Computed values

## Sc₃RuPt₂(101̄0) surface [P3̄m1, No. 164], film thickness 7.9 Å
r2SCAN+SOC results
near-Fermi-level density of states (DOS, window half-width ≈ 0.2 eV): 0.535 states/eV per atom

## V₇Mo [R3̄m, No. 166], substitutional Ti on the Mo site, site fraction 1/4
PBEsol results
near-Fermi-level density of states (DOS, window half-width ≈ 0.4 eV): 1.485 states/eV per atom

## diamond-cubic Ge [Fd-3m], S substituting for Ge, 1 in 54
PBEsol results
near-Fermi-level density of states (DOS, window half-width ≈ 0.4 eV): 0.114 states/eV per atom

## Zr4NiCu [I422], Ta substituting for Zr, 1 in 16
PBEsol results
substitution energy: 0.4 eV

## Co₅NiB₂ [Pmn2₁, No. 31]
HSE06 results
near-Fermi-level density of states (DOS, window half-width ≈ 0.4 eV): 0.229 states/eV per atom
spin polarization near the Fermi level: -14.59 %
maximum spin magnetic moment on a single atom: 1.883 μ_B

## NaAgIn2Te4 [I-42m], Sn substituting for In, 1 in 10
r2SCAN results
calculated maximum bandgap in the neighbourhood of the Fermi energy: 0.354 eV
calculated energy gap between occupied and unoccupied states: 0.000 eV

## Ti4In2C [I41/amd]
PET-OMat-S (machine-learned potential) results
remark: without LO-TO splitting
maximum zone-center phonon frequency (no LO-TO splitting): 652 cm-1

## InSn(001) surface [Pmmn, No. 59], film thickness 20.1 Å
rev-vdW-DF2 results
calculated energy gap: 0.0 eV
experimental value: bulk InSn (phase not stated): band gap = 0 eV (a metal, no gap)

## Pd₃In₇ [Im3̄m, No. 229], substitutional Pt on the Pd site, site fraction 1/12
BEEF-vdW results
remark: doubtful: it includes the strain energy of another functional's geometry
substitution energy: -0.1 eV

## CsCl-type AgCd
r2SCAN results
V/N: 19 Å³/atom
experimental value: volume = 18.46 Å³/atom (diffraction)

## calcium triphosphide (CaP₃) [C2/m, No. 12], (110) surface, film thickness 10.6 Å
HSE12s results
calculated energy gap: 0.0 eV

## Pd₃CuZn(001) surface [Cmcm, No. 63], film thickness 4.0 Å
r2SCAN+SOC results
near-Fermi-level density of states (DOS, window half-width ≈ 0.2 eV): 0.598 states/eV per atom

## HfTiZr₄Ga₄ [P4/m, No. 83]
SCAN results
remark: doubtful: it includes the strain energy of another functional's geometry
enthalpy of formation: -0.6 eV atom⁻¹

## La3BiO3 [C2/m], Y substituting for La (site 1 of 3), 1 in 18
r2SCAN results
cell parameter a: 13.91 Å
b: 4.159 Å
lattice parameter c: 12.38 Å
average of the 4 shortest interatomic distances from the doping site: 2.300 Å
lattice volume change on a per-atom basis: -0.739 %

## RbMg₄Sb₃ [R3̄m, No. 166], neutral Sb vacancy defect (8-fold site), calculated in a cell of 32 atoms
PBEsol results
maximum spin magnetic moment on a single atom: 0.049 μ_B

## BaAg₂Al [R3̄m, No. 166]
PBEsol results
near-Fermi-level density of states (DOS, window half-width ≈ 0.2 eV): 0.550 states/eV per atom
mean magnitude of the group velocity on the Fermi surface: 5.755 10⁵ m/s
VRH shear modulus G: 19.72 GPa
VRH Young's modulus: 51.79 GPa
elastic tensor component C11: 97.27 GPa
elastic tensor component C12: 37.73 GPa

## Zr₂NiZn₃, (101̄0)-oriented slab, ~9 Å thick, indexed on the ordered crystal's axes, outermost Zn replaced by Ag
HSE06 results
calculated energy gap: 0.0 eV

## vanadium aluminum carbide MAX phase, substitutional Pb on the vanadium site, with 6.25% lead
LDA results
near-Fermi-level density of states (DOS, window half-width ≈ 0.4 eV): 0.537 states/eV per atom

## MgCd₂HgSe₄ [Pmm2, No. 25], substitutional Cl on the Se site (next to 2 Cd and 2 Hg), site fraction 1/16
PBEsol+D3 results
calculated maximum bandgap in the neighbourhood of the Fermi energy: 0.662 eV
calculated energy gap between occupied and unoccupied states: 0.000 eV

## Al₂PN [Cm, No. 8]
PBEsol results
total (electronic + ionic) dielectric constant: 12

## AgAu₂Sn [Cmc2₁, No. 36]
r2SCAN+SOC results
remark: doubtful: it includes the strain energy of another functional's geometry
energy of mixing ΔE_mix (reference states: Au₃Sn and Ag₃Sn, both in space group Cmcm): -11.01 meV per atom

## epsilon-molybdenum trioxide, substitutional Ge on the Mo site, site fraction 1/8
r2SCAN results
remark: doubtful: it includes the strain energy of another functional's geometry
substitution energy: 6.0 eV

## MgNiIn₅ [P4/mmm, No. 123], neutral Ni vacancy defect, relative to the pure elements, supercell of 28 atoms
PET-OMat-S (machine-learned potential) results
ΔE_f: 0.4 eV

## HfTa₄CN₃ [Cm, No. 8]
SG4 results
V/N: 12 Å³/atom